DFT results

As measured, Ti2O3 (R-3c) has a formation enthalpy of -1519.8 kJ/mol (298 K). When corundum-type Ti2O3 (space group R-3c) is calculated with DFT (PBEsol), the formation energy is -3.0 eV per atom.
We ran DFT (r2SCAN) on Sc₅HfN₅ (space group C2/m) and found that its ρ is 5.71 g cm⁻³, its ΔE vs. competing phases is 28 meV per atom, its E_coh is 6.56 eV per atom and its density of states at the Fermi level is 0.28 per eV per atom.
We ran DFT (r2SCAN) on CoO2 (space group Pnma) and found that its magnetic moment per atom is 0.0 μB per atom.
We ran a learned potential, at 300 K with vibrations, on a structure that the potential relaxed and DFT didn't on Cu₄AgCd₂ (space group R3̄) and found that its V(300 K) from an ML potential including phonons is 15.18 Å³ per atom.
We ran DFT (r2SCAN) on NbRuB (space group Pmma) and found that its B0 is 288 GPa.
We ran G₀W₀@r²SCAN on Li₃SrTa₄O₁₂ (space group Im3̄) and found that its band narrowing at EF from r2SCAN to G0W0 is 0.00 %, its r2SCAN+G0W0 occupied QP bandwidth is 0.53 eV and its G0W0 quasiparticle weight at the Fermi level (r2SCAN starting point) is 0.64.
We ran DFT (r2SCAN) on Ni₁₅O₁₆ (space group P1̄) and found that its maximum local magnetic moment is 1.59 Bohr magnetons, its saturation magnetization is 0.00 T, its absolute value of the spin polarization at EF is 0.00 % and its energy of the lowest non-ferromagnetic order relative to the ferromagnetic state is -112 meV per magnetic atom.
We ran hybrid DFT (HSE06) on ZnSnN2 (space group P-4m2) and found that its electron Fermi-surface complexity factor calculated with the HSE06 hybrid functional is 0.9, its HSE06 conduction-band effective mass in the light-mass direction is 0.11 m_0, its HSE06 electron effective mass along the heaviest direction is 0.12 m_0, its HSE06 minimum direct CB1–CB2 splitting near the CBM is 2.52 eV, its assured Nv*K* for electrons (HSE06) is 0.9 and its assured electron density-of-states effective mass (HSE06) is 0.11 m_0.
When Sc₂OSe₂ (space group C2/m) (temperature: 300, carriers: electrons, doping: 19) is calculated with AMSET in r²SCAN with spin-orbit coupling, the n-type carrier mobility at 300 K computed with AMSET is 28 cm² V⁻¹ s⁻¹, the n-type Seebeck coefficient S (10¹⁹ cm⁻³, 300 K, AMSET) is -332 μV/K and the maximum n-type power factor at 300 K (AMSET) is 17.8 μW/(cm K²).
We ran hybrid DFT (HSE06) on RuOs₃Al₁₂ (space group Amm2) and found that its magnetic moment per atom is 0.0 μB per atom.
We ran DFT (r2SCAN) on Cs₄ZnP₂ (space group R3̄m) (temperature: 300) and found that its lattice contribution to the thermal conductivity at 300 K, maximized over direction (Boltzmann equation, r2SCAN functional) is 0.62 W/mK, its isotopically pure average lattice thermal conductivity at 300 K (r2SCAN, BTE) is 0.59 W/mK, its τ_4ph⁻¹/τ_tot⁻¹ for heat-carrying modes (r2SCAN-BTE, T = 300 K) is 15.3 %, its mean free path above which phonons carry half of the heat at 300 K (Boltzmann transport, r²SCAN) is 14.0 nm, its r2SCAN phonon thermal conductivity in the a direction at 300 K from Boltzmann transport theory is 0.62 W/mK and its κL along b at 300 K (r2SCAN, phonon BTE) is 0.62 W/mK.
We ran r²SCAN+rVV10 on TiWO₄ (space group Cmmm) and found that its ρ is 7.62 g cm⁻³, its ΔE vs. competing phases is 53 meV per atom, its E_coh is 6.83 eV per atom and its density of states at the Fermi level is 0.44 per eV per atom.
When ordered In₀.₇₅Ga₀.₂₅Sb (space group P4̄3m) is calculated with hybrid DFT (HSE06), the calculated electronic band gap is 0.4 eV.
We ran r²SCAN+U on KTiO₂ (space group I4̄2d) and found that its modulus of rigidity (G) is 28 GPa and its Young's modulus is 73 GPa.
We ran DFT (r2SCAN) on Sr4Ga7Al3Ge13 (space group P-43n) and found that its modulus of rigidity (G) is 18 GPa and its Young's modulus is 49 GPa.
When SiS2 (bulk chain structure of edge-sharing tetrahedra, Ibam) is measured, the highest zone-centre phonon is 630 cm⁻¹ (Raman). We ran DFT (r2SCAN) on SiS2 (space group I213) and found that its maximum phonon frequency ω_max at the Gamma point (no NAC) is 576 cm-1, its position of the strongest Raman peak between 120 and 400 cm⁻¹ is 367 cm-1, its Raman efficiency of the most intense line between 120 and 400 cm⁻¹ is 430.4 10⁻⁹ per cm and steradian, its Raman area ratio A_peak/A_total (strongest peak within 120–400 cm⁻¹ over full spectrum) is 33 % and its total Raman efficiency S_tot in the 120–400 cm⁻¹ window without LO lines is 847.1 10⁻⁹ per cm and steradian.
We ran DFT (r2SCAN) on Re₄Al₃ (space group I4/mmm) and found that its volume is 14 Å³ per atom.
We ran derived from AMSET without the carriers' screening of phonons (r²SCAN's bands fitted to HSE06's, with spin-orbit coupling), and from the phonons' Boltzmann equation (r²SCAN+rVV10) on AgHg₂AlTe₄ (space group I4̄2m) (temperature: 300, bands: hse06, carriers: holes, doping: 19) and found that its figure of merit zT at 300 K and optimal hole doping, with κl from first principles is 0.28.
When NaBr₂Cl (space group Pnma) is calculated with G0W0 with the Bethe-Salpeter equation (from r²SCAN), the lowest G₀W₀-BSE excitation energy at Q = 0 is 2.44 eV and the S1 exciton binding energy on the G₀W₀ band structure is 1.13 eV.
We ran DFT (r2SCAN) on PrPd4Te2 (space group P42/mnm) and found that its superconducting gap variation over the Fermi surface (r2SCAN) is 40 %, its r2SCAN superconducting coherence length in the clean limit is 191 nm, its λL (clean limit, r2SCAN) is 99 nm, its λ⟨ω²⟩ (r2SCAN) is 70 meV² and its logarithmic average phonon frequency ω_log is 8.5 meV.
We ran DFT (r2SCAN) on YHF2 (space group Fm-3m) and found that its volume is 10 Å³ per atom.
We ran DFT (r2SCAN) on WMoSe₃S (space group P3m1) and found that its r2SCAN-calculated ε_inf is 12.43.
We ran r²SCAN+rVV10 on LiBaYSe3 (space group Cmcm) and found that its volume is 26 Å³ per atom.
We ran DFT (r2SCAN) on DyCu₂Si₂ (space group I4/mmm) and found that its 300 K resistivity of 8-nm-wide square nanowires calculated with the r²SCAN functional is 26.1 μΩ cm.